{"compound": "MnP", "system": "(001) film, about 9 Å thick", "method": "DFT (PBE)", "electron work function [eV]": 4.94}
{"compound": "PbPt", "system": "thin (10-10)-oriented layer, ~11 Å thick, outermost Pb replaced by Sb", "method": "DFT (PBE)", "remark": "doubtful: the k-mesh, or the interpolation on it, may be too coarse", "density of states N(E) averaged over approximately EF ± 0.2 eV [states/eV per atom]": 0.525}
{"compound": "BiTe", "space_group": "P-3m1", "system": "Se substituting for Te (site 2 of 3), 16.7% Se", "method": "PBE+D3(BJ)", "length of lattice vector a [Å]": 4.389, "cell length c [Å]": 23.49, "avg. dopant–NN distance (6 neighbors) [Å]": 3.137, "relative change in volume per atom [%]": -2.514}
{"compound": "orthorhombic Pd4La2As3P", "space_group": "Amm2", "method": "DFT (LDA)", "density of states N(E) averaged over approximately EF ± 0.4 eV [states/eV per atom]": 0.327, "mixing energy relative to LaPd2As2 and LaPd2P2 in the I4/mmm structure [meV atom⁻¹]": -0.694}
{"compound": "tetragonal Cu2Co", "space_group": "I4/mmm", "system": "(001) slab, slab thickness = 5.5 Å", "method": "DFT (LDA)", "remark": "doubtful: it includes the strain energy of another functional's geometry", "surface energy per unit area [J/m^2]": 2.01}
{"compound": "monoclinic LiNa3H8N4", "space_group": "C2", "method": "DFT (PBEsol)", "remark": "doubtful: the cell and its end members may not have kept one structure", "mixing energy relative to NaH2N and LiH2N in the Fddd structure [meV atom⁻¹]": 9.923}
{"compound": "Hf2SnSiO8", "space_group": "I-4m2", "system": "neutral Hf-on-Sn antisite, 48-atom cell", "method": "HSE06@PBE", "calculated maximum gap around the Fermi energy [eV]": 5.479, "calculated E_LUMO − E_HOMO [eV]": 5.479}
{"compound": "orthorhombic titanium dioxide", "space_group": "Pnma", "system": "(001) slab, slab thickness = 9.1 Å", "method": "hybrid DFT (HSE06)", "calculated direct gap Eg,dir [eV]": 4.092, "experimental value": "bulk TiO2 (anatase, I41/amd): smallest direct gap 3.98 eV (experiment quoted from earlier work)"}
{"compound": "D022 NbAl3", "space_group": "I4/mmm", "system": "Hf substituting for Nb, 1 in 9", "method": "DFT (LDA)", "length of lattice vector a [Å]": 3.806, "cell length c [Å]": 8.552, "avg. dopant–NN distance (12 neighbors) [Å]": 2.819, "relative change in volume per atom [%]": 0.858}
{"compound": "HfMoC", "space_group": "P3m1", "system": "(11-20) surface, 4.7 Å film", "method": "DFT (PBE)", "surface energy per unit area [J/m^2]": 2.62}
{"compound": "A-type yttrium oxide", "space_group": "P-3m1", "system": "neutral point defect Y_i, Y-rich environment, 30 atoms per supercell", "method": "DFT (PBE)", "remark": "doubtful: it includes the strain energy of another functional's geometry", "formation energy E_f [eV]": 6.56}
{"compound": "trigonal Sn2S2SeTe", "space_group": "P3m1", "system": "ε_biaxial = -0.75%, strain plane (0001) in the ordered-cell basis", "method": "PBE+D3(BJ)", "density of states N(E) averaged over approximately EF ± 0.4 eV [states/eV per atom]": 0.275}
{"compound": "rhombohedral Cd2STe", "space_group": "R3m", "system": "(11-20) slab, slab thickness = 8.9 Å", "method": "DFT (PBE)", "mean nearest-neighbor separation [Å]": 2.598, "film thickness measured between the outermost atomic centers [Å]": 7.634, "min. internuclear distance [Å]": 2.505}
{"compound": "trigonal Hf2CN", "space_group": "P-3m1", "system": "(10-10) slab, slab thickness = 5.5 Å", "method": "DFT (PBE)", "density of states N(E) averaged over approximately EF ± 0.2 eV [states/eV per atom]": 0.735}
{"compound": "TaNbN", "space_group": "P4/nmm", "system": "(100) surface, 6.2 Å film", "method": "DFT (PBE)", "remark": "doubtful: it includes the strain energy of another functional's geometry", "surface energy per unit area [J/m^2]": 2.40}
{"compound": "monoclinic Pb3SnSe2Te2", "space_group": "C2/m", "system": "(100) slab, slab thickness = 21.6 Å", "method": "HSE06@PBE", "electron affinity [eV]": 3.58}
{"compound": "tetragonal AuHf2", "space_group": "I4/mmm", "system": "(110) slab, slab thickness = 11.3 Å", "method": "DFT (PBE)", "calculated band gap [eV]": 0.00}
{"compound": "HfNiGeSi", "space_group": "Pmn21", "system": "(100) surface, 7.8 Å film", "method": "DFT (LDA)", "electron work function [eV]": 4.44}
{"compound": "VHf3Se8", "system": "point defect As_Se (next to 3 Hf) in a sheet, 12.5% As-doped", "method": "optB88-vdW", "electron work function [eV]": 5.76}
{"compound": "cubic cuprous oxide", "space_group": "Pn-3m", "system": "(111) slab, slab thickness = 9.8 Å", "method": "DFT (LDA)", "valence band maximum below the vacuum level [eV]": 4.83, "experimental value": "ionisation energy 5.78 eV ((111) face, 90 K, 6 eV laser photoemission)"}
{"compound": "L12 scandium trialuminide", "system": "(111) slab, slab thickness = 7.1 Å", "method": "DFT (PBE)", "remark": "doubtful: it includes the strain energy of another functional's geometry", "surface energy per unit area [J/m^2]": 1.28}
{"compound": "tetragonal CdPt6Li", "space_group": "P4/mmm", "method": "PET-OMat-S (machine-learned potential)", "volume per atom [Å³ per atom]": 15.5}
{"compound": "ilmenite-type zinc metatitanate", "system": "(0001) slab, slab thickness = 13.8 Å", "method": "DFT (LDA)", "remark": "doubtful: it includes the strain energy of another functional's geometry", "surface energy per unit area [J/m^2]": 0.98}
{"compound": "trigonal In3P2As", "space_group": "P3m1", "system": "neutral point defect Vac_As, 24-atom host supercell", "method": "PBEsol+D3", "remark": "doubtful: the moment doesn't fit the electron count, so bands are partly filled on this k-mesh", "net μ_spin per cell [μB]": 0.550, "maximum local spin moment [μB]": 0.109}
{"compound": "rhombohedral GaInS2", "space_group": "R3m", "system": "two-dimensional structure, 2-layer stack", "method": "PBE+D3(BJ)", "energy of cleavage [J/m^2]": 0.32}
{"compound": "orthorhombic zinc tin nitride", "space_group": "Pca2_1", "method": "PBE+D3(BJ)", "remark": "doubtful: it includes the strain energy of another functional's geometry", "E_form [eV per atom]": 0.07}
{"compound": "monoclinic Zn4CdMg3O8", "space_group": "Pm", "system": "neutral point defect Vac_Mg (site 3 of 3), 32-atom host supercell, chemical potentials taken from the elemental phases", "method": "MACE-MPA-0 (machine-learned potential)", "formation energy E_f [eV]": 6.92}
{"compound": "orthorhombic Hg2Cu2AuNaI8", "space_group": "F222", "method": "hybrid DFT (HSE06)", "calculated band gap [eV]": 1.51}
{"compound": "Ga4Sb3P", "space_group": "P-43m", "system": "neutral Sb vacancy, 32-atom cell", "method": "DFT (PBE)", "density of states N(E) averaged over approximately EF ± 0.4 eV [states/eV per atom]": 0.170}
{"compound": "orthorhombic GaMn2B", "space_group": "Pmn2_1", "system": "(010) slab, slab thickness = 19.4 Å", "method": "DFT (PBEsol)", "mean nearest-neighbor separation [Å]": 2.106, "film thickness measured between the outermost atomic centers [Å]": 17.35, "min. internuclear distance [Å]": 1.994}
{"compound": "rhombohedral MgGaAlO4", "space_group": "R3m", "method": "PET-MAD-S 1.6 (machine-learned potential)", "volume per atom [Å³ per atom]": 10.3}
{"compound": "rhombohedral Si7C3Ge4", "space_group": "R3m", "system": "neutral point defect Vac_Si (site 4 of 7), 42-atom host supercell", "method": "DFT (PBEsol)", "average nearest-neighbor outward relaxation at the defect site [Å]": -0.518, "largest host-atom relaxation distance [Å]": 0.595}